DFT results

formula	symmetry	functional	V/N [Å³ per atom]	lab value
AgZnInTe3	Cm	r2SCAN+rVV10	31.6	-
In4ZnCdSe4S4	P-4	r2SCAN+rVV10	26.1	-
HgZn11Ga4S16Cl4	P-4	r2SCAN+rVV10	21.1	-
MnLi31O8SeCl15	P4mm	PBE0	13.5	-
V9S16	C2/m	r2SCAN	22.3	-
ZnMo2Si2	P4/mbm	r2SCAN	13.9	-
Na2Ge2O3	I213	PBE0	14.8	-
SrCaNF	Pmmn	HSE06	18.3	-
AgTaO3	C2/m	HSE06	14.7	AgTaO3 (R3c): volume 12.10 Å³/atom (diffraction)
PdBaNa	Pnma	r2SCAN	29.6	-
SnTi7B12Sb	P3m1	r2SCAN	10.8	-
HgCu2PbTe4	I-42m	r2SCAN+rVV10	30.6	-
InCsSbTe	C2/c	r2SCAN+rVV10	42.4	-
Nb12Cs5O32	Cm	r2SCAN	16.8	-
BiLaOS2	C2/m	r2SCAN+D4	22.9	-
Zr2Sc2KC3F2	R-3m	r2SCAN+rVV10	13.8	-
AlGa4LuLa2O12	Ibca	r2SCAN	12.0	-
Tc3ReO	P-3m1	r2SCAN	13.5	-
arsenic pentoxide (As2O5)	P21/c	HSE06	11.4	As2O5 (P212121): volume 12.07 Å³/atom (diffraction)
AuLaO2	R-3m	r2SCAN	19.4	-
Ba4Ta2O9	P63/m	r2SCAN	17.7	volume 17.83 Å³/atom (diffraction)
IrSc2Cu3O6	C2/m	r2SCAN+U	12.3	-
In2CuAgSe4	I-4	r2SCAN	26.2	-
Ca2Pd5O12	P-1	r2SCAN	13.1	-
PtBaRa	R-3m	r2SCAN+rVV10	45.8	-
Al4InTl3Na4K4F24	P-42m	r2SCAN+rVV10	13.5	-
ZrPtBa2O6	Fm-3m	r2SCAN+rVV10	13.7	-
VAg3Te4	P-43m	r2SCAN+rVV10	31.6	-
BeZnMg2Te4	Pmn21	r2SCAN+rVV10	29.1	-
V2MgRb2Cs4PoO8	I-4	r2SCAN	28.1	-
Sc5Te6	C2/m	r2SCAN+rVV10	26.9	-
Ti2ScN3	Immm	r2SCAN	10.0	-